DFT results

According to r2SCAN+U, monoclinic InFe2KO5 in C2/c, no. 15 has a total magnetic moment per atom of 0.00 μB per atom.

According to r2SCAN+U, orthorhombic U3O8 in Cmmm, no. 65 has a mass per unit volume of 8.28 g/cc and an energy relative to competing phases of 6 meV atom⁻¹. In the lab, U3O8 (phase not stated) shows a density of 8.38 g/cm³ (298 K, orthorhombic).

At the r2SCAN+rVV10 level, β-ZnP2 shows a volume of 19.4 A^3/atom. In experiments on ZnP2 (P43212), the volume is 19.82 Å³/atom (diffraction).

According to r2SCAN, tetragonal NiTbSb2 in P4/nmm, no. 129 has a mass per unit volume of 8.59 g/cc, an energy relative to competing phases of 61 meV atom⁻¹ and a N(E_F) of 0.57 per eV per atom.

According to PBE, orthorhombic LuSbO4 in Cmmm, no. 65 has a volume of 13.3 A^3/atom.

At the r2SCAN+U+rVV10 level, triclinic VNbBr2Cl2 in P-1, no. 2 shows a largest local moment of 2.46 μ_B, a magnetic polarization J of 0.00 T and a ferromagnetic stabilization energy relative to the lowest competing magnetic order of -92 meV per magnetic atom.

According to r2SCAN, rhombohedral Zn8Au9Ca2 in R-3m, no. 166 has a mass per unit volume of 11.66 g/cc, an energy of cohesion of 2.81 eV atom⁻¹ and a N(E_F) of 0.30 per eV per atom.

At the HSEsol level, monoclinic Cu2SiS3 shows a calculated energy band gap of 2.57 eV. In the lab, Cu2SiS3 (Cc) shows a band gap of 2.56 eV (powder).